Computed values

Formula  Symmetry  Case  Theory  Remark  Result  measured
SnInPd2  P4/mmm  -  PBEsol  -  mean magnitude of the group velocity on the Fermi surface 8.348 10⁵ m/s  -
Al4Se3S  P3m1  +3% equibiaxial strain in (0001), other strain components zero  PBE+D3(BJ)  -  lowest zone-center optical phonon frequency (negative if imaginary) 22.06 cm-1; one-third of the trace of the high-frequency dielectric tensor 6.317  -
SnPbS4  P3m1  -  r2SCAN+D3(BJ)  doubtful  harmonic average of the effective mass of holes over crystal directions 1.724 m_0  -
PtCo2Si6  Immm  -0.75% biaxial strain parallel to (100)  PBEsol  -  lattice constant a 3.840 Å; unit-cell edge length b 5.552 Å; lattice constant c 11.34 Å; ρ 6.615 g/cm3; average nearest-neighbour interatomic distance 2.314 Å; shortest Si–neighbor distance in the first coordination shell 2.288 Å  -
GaVCGe  P3m1  -  PET-OMat-S (machine-learned potential)  -  lowest zone-center optical phonon frequency (negative if imaginary) -70.06 cm-1  -
calcium hydride chloride (CaHCl)  P4/nmm  -  PBE  without LO-TO splitting  maximum zone-center phonon frequency (no LO-TO splitting) 1054 cm-1  -
PtMoTeO8  P3m1  on the lattice of ZrMoTeO8  HSE06@PBE  -  calculated Eg^dir 2.456 eV  -
VHfN2  P4/mmm  FM spin arrangement  PBEsol  -  atomic volume 10 Å³/atom  -
Nb2Al2Sr3BaO12  I4mm  -  PBE  -  calculated Eg^dir 0.524 eV  -
PbCuLiN2  P-4m2  -  PBE  -  atomic volume 14 Å³/atom  -
rock-salt NbC  Fm-3m  -  PBE  -  atomic volume 11 Å³/atom  volume 11.16 Å³/atom (diffraction)
Al3GaP2As2  Pm  -  GFN1-xTB (tight binding)  -  atomic volume 22 Å³/atom  -
Bi3As3Te4Se2  P3m1  -  PBE  doubtful: it includes the strain energy of another functional's geometry  formation energy 0.0 eV/atom  -
NbSiC2  R3m  -  MACE-MPA-0 (machine-learned potential)  without LO-TO splitting  maximum zone-center phonon frequency (no LO-TO splitting) 607 cm-1  -
HfZrPb2O6  Pmm2  -  r2SCAN  doubtful: it includes the strain energy of another functional's geometry  formation energy -2.8 eV/atom  -
PdFe7  Cmmm  +2% uniaxial deformation along [100], cell otherwise fixed  PBE  -  density of states within about 0.2 eV of the Fermi energy 0.933 states/eV per atom; spin polarisation in the vicinity of the Fermi level -6.76 %; largest atomic spin magnetic moment 2.719 μB; elastic strain energy 2.390 meV per atom; uniaxial normal stress (compression negative) 3.148 GPa  -